First-principles data

Task: estimate the HISS result for RuAl2 intermetallic (Fddd, No. 70) (under uniaxial strain of -0.75% in the [010] direction).
Answer: calculated band gap 0.8 eV
When unstrained RuAl2 (Fddd) is measured, the band gap is 0.3 eV (polycrystal, 95% dense, Arrhenius fit of resistivity above 500 K).

Task: estimate the HISS result for the cesium sodium cadmium fluoride Cs2NaCdF6 (Fm-3m, No. 225) (remark: doubtful: the cell's symmetry or starting geometry may have kept it from a lower structure).
Answer: density of states within about 0.2 eV of the Fermi level 0.843 states/eV per atom

Q: What does PBEsol give for W2TaMo3 intermetallic (P2/m, No. 10) (using the Ti2TaMo3 cell parameters)?
A: The phonon-limited resistivity at 300 K is 5 μΩ cm.

Task: estimate the LAK result for Ca2CuIn intermetallic (P4/mmm, No. 123) (using the Ca2AgIn cell parameters).
Answer: density of states within about 0.2 eV of the Fermi level 0.641 states/eV per atom

Q: What does HSE06 give for GeTe4Zn2 (I-42m, No. 121) (under uniaxial strain of -0.75% in the [100] direction)?
A: The calculated band gap is 1.3 eV.

Task: estimate the optB86b-vdW result for MnSn intermetallic (P213, No. 198) (using the MnGe cell parameters).
Answer: density of states within about 0.2 eV of the Fermi level 0.670 states/eV per atom, spin polarisation near the Fermi level -0.93 % and largest spin moment on one atom 1.971 μB

Task: estimate the r²SCAN result for gold(II) sulfate (AuSO4) (I-4, No. 82) (remark: doubtful).
Answer: lowest optical phonon at the zone centre (negative if imaginary) 14.26 cm⁻¹

Task: estimate the optB88-vdW result for MgRhGa intermetallic (P-62m, No. 189).
Answer: density of states within about 0.2 eV of the Fermi level 0.367 states/eV per atom

Q: What does PBEsol give for the lithium beryllium arsenide LiBeAs (P4/nmm, No. 129) (+3% isotropic strain within the (100) plane)?
A: The volume is 15 Å³/atom.
As measured, unstrained LiBeAs (P4/nmm) has a volume of 14.57 Å³/atom (diffraction).

Q: What does PBEsol give for the cesium copper indium chloride Cs2CuInCl6 (Fm-3m, No. 225) (remark: without LO-TO splitting)?
A: The highest zone-center phonon frequency is 251 cm-1.

Q: What does MEAM (force field) give for B19 TiPt (Pmma) (+3% uniaxial strain along [001])?
A: The energy relative to the unstrained cell is 9.592 meV/atom and the uniaxial stress, positive in tension is 6.556 GPa.

Q: What does HSE12 give for Rb2CdF4 (I4/mmm) (remark: without LO-TO splitting)?
A: The highest zone-center phonon frequency is 403 cm-1.